Bi$_3$InSe$_6$ in P2$_1$/m, no. 11 / HSE06 / calculated min. direct gap: 1.089 eV
CaMgSe$_2$ in Amm2, no. 38 / r2SCAN / enthalpy of formation: -1.77 eV per atom
Cd$_3$ZnSe$_3$Te in R3m, no. 160, neutral V$_{\mathrm{Te}}$, 32-atom cell, from the pure elements / LDA (remark: doubtful: it includes the strain energy of another functional's geometry) / formation energy: 2.95 eV
TaCo$_5$(100) surface in Cmmm, no. 65, 3.6 Å film / PBEsol (remark: doubtful) / spin polarization near the Fermi level: -47.32 %
V2Sn2S3Se5, neutral S vacancy (site 1 of 3) in a sheet, 36-atom cell / r2SCAN / separation of the outermost nuclei along the surface normal: 3.473 angstrom / average outward relaxation of the first-neighbor shell around the defect: 0.580 angstrom / largest displacement magnitude among host-lattice atoms: 0.598 angstrom
GaB$_4$P$_4$Sb in I$\bar{4}$, no. 82 / HSE06 / electron effective mass m*: 0.30 m_0
Al$_3$B$_2$P$_5$ in R3m, no. 160, neutral B$_{\mathrm{i}}$, 30-atom cell / AM05 (remark: doubtful) / M$_{tot}$ per cell: 0.498 μB / largest single-site spin moment (m$_{max}$): 0.062 μB
Al4Ga4SeSTe10 in P1 / LDA (remark: doubtful: it includes the strain energy of another functional's geometry) / mixing enthalpy with respect to Cm Al$_2$Ga$_2$STe$_5$ and Cm Al$_2$Ga$_2$SeTe$_5$: -0.103 meV per atom
KAsF6 in R-3m / HSE06 / volume: 15.0 Å^3/atom [experimental value: volume = 14.11 Å³/atom (diffraction)]
3R-MoS$_2$ in R3m, no. 160, Ge$_{\mathrm{Mo}}$, 1 in 16 / r²SCAN+rVV10 (remark: doubtful: the moment doesn't fit the electron count, so bands are partly filled on this k-mesh) / M$_{tot}$ per cell: 1.763 μB / largest single-site spin moment (m$_{max}$): 0.202 μB
Mn3Fe2Co2 in R3m / HSE12 / average DOS within approximately ±0.2 eV of the Fermi level: 0.661 states/eV per atom
Ge$_5$Si$_4$C(11$\bar{2}$0) surface in R3m, no. 160, 7.6 Å film / LDA (remark: doubtful: the gap is so narrow that the bands may be crossed or inverted) / calculated band gap E$_g$: 0.04 eV
Hf$_6$PtIn$_2$ in P$\bar{6}$2m, no. 189, neutral B$_{\mathrm{i}}$, 27-atom cell / PBEsol / average DOS within approximately ±0.4 eV of the Fermi level: 0.829 states/eV per atom
Mg$_2$YAg in Cmcm, no. 63, neutral V$_{\mathrm{Mg}}$, 32-atom cell, from the pure elements / r²SCAN+SOC (remark: doubtful: it includes the strain energy of another functional's geometry) / formation energy: 1.57 eV
SrLaPSe in R3m, no. 160, neutral V$_{\mathrm{P}}$, 28-atom cell / r²SCANh / largest single-site spin moment (m$_{max}$): 0.061 μB
Cu$_3$NiV$_4$O$_{14}$ in P1, no. 1 / AM05 (remark: doubtful: it includes the strain energy of another functional's geometry) / mixing enthalpy with respect to C2/c Cu$_2$V$_2$O$_7$ and C2/c Ni$_2$V$_2$O$_7$: 0.449 meV per atom
W$_2$Si in I4/mcm, no. 140, neutral V$_{\mathrm{W}}$, 24-atom cell, Si-rich / MS-PBEl (remark: doubtful: it includes the strain energy of another functional's geometry) / formation energy: 1.79 eV
orthorhombic KCN(001) surface in Pmmn, no. 59, 21.1 Å film / LDA / ionization energy: 6.40 eV
LaYAg2 in Fm-3m, (110) surface, 10.4 Å film / SOGGA / average DOS within approximately ±0.2 eV of the Fermi level: 1.081 states/eV per atom
Bi2YInO6 in Pc / r²SCAN-L (remark: doubtful: it includes the strain energy of another functional's geometry) / enthalpy of formation: -2.03 eV per atom
SrLaTi$_2$O$_6$ in Pmn2$_1$, no. 31, C$_{\mathrm{O}}$ (site 3 of 4), 1 in 24 / r2SCAN / average DOS within approximately ±0.4 eV of the Fermi level: 0.214 states/eV per atom
PtGaGe in F$\bar{4}$3m, no. 216, neutral V$_{\mathrm{Ga}}$, 24-atom cell / r2SCAN / average outward relaxation of the first-neighbor shell around the defect: 0.048 angstrom / largest displacement magnitude among host-lattice atoms: 0.074 angstrom
K$_2$SrBe$_2$F$_8$ in R$\bar{3}$m, no. 166 / r2SCAN / cell parameter a: 5.368 angstrom / cell length c: 20.43 angstrom
BaMnP in P4/nmm, (100) surface, 7.5 Å film / HSE03 / average DOS within approximately ±0.2 eV of the Fermi level: 0.477 states/eV per atom / spin polarization near the Fermi level: -38.93 % / largest single-site spin moment (m$_{max}$): 3.286 μB
ScTi$_2$Zn$_6$(10$\bar{1}$0) surface in P6/mmm, no. 191, 6.4 Å film / PBEsol / E$_{vac}$ − E$_F$: 4.63 eV
BaPdGa in P6$_3$/mmc, no. 194, neutral O$_{\mathrm{i}}$, 24-atom cell, from the pure elements / r2SCAN / formation energy: -4.02 eV
Hf$_2$PdH$_2$(101) surface in I4/mmm, no. 139, 6.1 Å film / HSE06 (remark: doubtful: it includes the strain energy of another functional's geometry) / γ$_{surf}$: 1.90 J/m^2
In$_2$Al$_5$GaTe$_2$Se$_2$S$_4$ in Cm, no. 8 / PET-OMAD-S+D3(BJ) (machine-learned potential) / enthalpy of formation: -0.55 eV per atom
W$_3$Mo$_2$Ni(010) surface in Amm2, no. 38, 9.7 Å film / r2SCAN / average nearest-neighbor distance: 2.536 angstrom / film thickness t from the outermost nuclear positions: 7.954 angstrom / smallest interatomic separation: 2.406 angstrom
Nb14RuPt in Cmmm, neutral Nb vacancy (site 2 of 6), 32-atom cell / r²SCAN+SOC / average DOS within approximately ±0.4 eV of the Fermi level: 0.895 states/eV per atom
La$_4$Ni$_3$O$_8$ in Fmmm, no. 69, Ir$_{\mathrm{Ni}}$ (site 1 of 2), 1 in 6 / r2SCAN (remark: doubtful: the cells may be in different spin or electronic states, so their differences needn't come from the stated change) / substitution energy E$_{sub}$: 0.56 eV
WRh$_3$ in Pmmn, no. 59 / PBEsol / average DOS within approximately ±0.2 eV of the Fermi level: 0.820 states/eV per atom